First-principles data

[LDA] carbon in R-3m (remark: doubtful: the k-mesh, or the interpolation on it, may be too coarse; without LO-TO splitting): highest phonon wavenumber at q = 0 (without LO–TO splitting) = 1614 cm⁻¹; vs observed: C (diamond, Fd-3m): highest zone-centre phonon = 1332 cm⁻¹ (single crystal, Raman)
[PBEsol] AgAlSiSe4 in I-4 (remark: without LO-TO splitting): highest phonon wavenumber at q = 0 (without LO–TO splitting) = 414 cm⁻¹
[PET-OMAD-S (machine-learned potential)] Ca2Co2BSi in Immm, (100) biaxial strain, ε = -1% (remark: without LO-TO splitting): highest phonon wavenumber at q = 0 (without LO–TO splitting) = 823 cm⁻¹
[PBEsol] CaSc2TiO6 in R-3 (remark: without LO-TO splitting): highest phonon wavenumber at q = 0 (without LO–TO splitting) = 634 cm⁻¹
[PBEsol] BeZnSeTe in P3m1, under 0.5 GPa (remark: without LO-TO splitting): highest phonon wavenumber at q = 0 (without LO–TO splitting) = 515 cm⁻¹
[PBEsol] InGe in P4/mmm (remark: without LO-TO splitting): highest phonon wavenumber at q = 0 (without LO–TO splitting) = 134 cm⁻¹
[HSE12s] Co2LiSn in Fm-3m, using the Co2FeSn cell parameters (remark: doubtful; without LO-TO splitting): highest phonon wavenumber at q = 0 (without LO–TO splitting) = 395 cm⁻¹
[r²SCAN] Zn2Cd3SSe4 in Imm2, -0.75% biaxial strain in the (001) plane (remark: without LO-TO splitting): highest phonon wavenumber at q = 0 (without LO–TO splitting) = 287 cm⁻¹
[r²SCAN+D3(BJ)] Li2TiI6 in R-3, using the Li2HfI6 cell parameters (remark: without LO-TO splitting): highest phonon wavenumber at q = 0 (without LO–TO splitting) = 267 cm⁻¹
[PET-OMat-S (machine-learned potential)] BeHg3Te4 in I-42m (remark: without LO-TO splitting): highest phonon wavenumber at q = 0 (without LO–TO splitting) = 401 cm⁻¹
[B3LYP+SOC] BaAl2O4 in P6322, +1.5% uniaxial strain along [1-100] (remark: without LO-TO splitting): highest phonon wavenumber at q = 0 (without LO–TO splitting) = 959 cm⁻¹
[PBEsol] Nb4Ir in I4/m (remark: without LO-TO splitting): highest phonon wavenumber at q = 0 (without LO–TO splitting) = 266 cm⁻¹
[HSE06] RhGe2 in Fm-3m, on the lattice of RhSn2 (remark: without LO-TO splitting): highest phonon wavenumber at q = 0 (without LO–TO splitting) = 82 cm⁻¹
[PET-OMat-S (machine-learned potential)] Au2Al in P63/mmc (remark: without LO-TO splitting): highest phonon wavenumber at q = 0 (without LO–TO splitting) = 303 cm⁻¹
[PBEsol] Ba2ZrSnO6 in Fm-3m, under 4 GPa (remark: without LO-TO splitting): highest phonon wavenumber at q = 0 (without LO–TO splitting) = 797 cm⁻¹
[HSE06] Na2BaSrAs2 in P-4m2 (remark: without LO-TO splitting): highest phonon wavenumber at q = 0 (without LO–TO splitting) = 179 cm⁻¹
[r²SCAN] zirconium disulfide in C2/m (remark: without LO-TO splitting): highest phonon wavenumber at q = 0 (without LO–TO splitting) = 400 cm⁻¹; vs observed: ZrS2 (1T trigonal, P-3m1): highest zone-centre phonon = 334 cm⁻¹ (300 K, micro-Raman spectroscopy)
[PBEsol] In3AlNSb3 in Amm2, [010], [001] shear strain component = +4.5% (remark: without LO-TO splitting): highest phonon wavenumber at q = 0 (without LO–TO splitting) = 442 cm⁻¹
[PET-OMat-S (machine-learned potential)] Zn3PdAg in C2/c, using the Ni3PdAg cell parameters (remark: without LO-TO splitting): highest phonon wavenumber at q = 0 (without LO–TO splitting) = 276 cm⁻¹
[r²SCAN] GaAl3AsSb3 in P3m1, -1.2% [0001] uniaxial strain (remark: without LO-TO splitting): highest phonon wavenumber at q = 0 (without LO–TO splitting) = 361 cm⁻¹
[r²SCAN] B7P3As2Sb2 in R3m (remark: without LO-TO splitting): highest phonon wavenumber at q = 0 (without LO–TO splitting) = 796 cm⁻¹
[PET-OMat-S (machine-learned potential)] Y3Sb2Se in P-3m1 (remark: without LO-TO splitting): highest phonon wavenumber at q = 0 (without LO–TO splitting) = 175 cm⁻¹
[r²SCAN+D3(BJ)] InAsSb2Se2Te4 in Pm (remark: without LO-TO splitting): highest phonon wavenumber at q = 0 (without LO–TO splitting) = 193 cm⁻¹
[LDA] LaScGa2 in P4/mmm (remark: without LO-TO splitting): highest phonon wavenumber at q = 0 (without LO–TO splitting) = 206 cm⁻¹
[PBEsol] CdZn2O3 in Cmc2_1 (remark: without LO-TO splitting): highest phonon wavenumber at q = 0 (without LO–TO splitting) = 538 cm⁻¹
[r²SCAN] ordered Sn0.5Ge0.5C3 in P3m1 (remark: without LO-TO splitting): highest phonon wavenumber at q = 0 (without LO–TO splitting) = 1133 cm⁻¹
[PET-OMat-S (machine-learned potential)] delafossite copper aluminum oxide in R-3m, (10-10) biaxial strain, ε = +1% (remark: without LO-TO splitting): highest phonon wavenumber at q = 0 (without LO–TO splitting) = 707 cm⁻¹; vs observed: unstrained CuAlO2 (delafossite, R-3m): highest zone-centre phonon = 767 cm⁻¹ (powder, Raman spectroscopy)
[MACE-MPA-0 (machine-learned potential)] Fe4HfSi3 in P4/mmm, (001) biaxial strain, ε = -3% (remark: without LO-TO splitting): highest phonon wavenumber at q = 0 (without LO–TO splitting) = 369 cm⁻¹
[MACE-MPA-0 (machine-learned potential)] Pd2In3 in P-3m1, +2.4% [0001] uniaxial strain, lateral dimensions fixed (remark: without LO-TO splitting): highest phonon wavenumber at q = 0 (without LO–TO splitting) = 147 cm⁻¹
[PBEsol] Na2LiRhH6 in P-3m1, +0.8% biaxial strain in the (0001) plane (remark: without LO-TO splitting): highest phonon wavenumber at q = 0 (without LO–TO splitting) = 1892 cm⁻¹
[PBEsol] Ti2Al3 in P4/m (remark: without LO-TO splitting): highest phonon wavenumber at q = 0 (without LO–TO splitting) = 345 cm⁻¹
[r²SCAN+D4] LaLuCu2O2Se2 in P4mm, -2.4% [100] uniaxial strain (remark: without LO-TO splitting): highest phonon wavenumber at q = 0 (without LO–TO splitting) = 515 cm⁻¹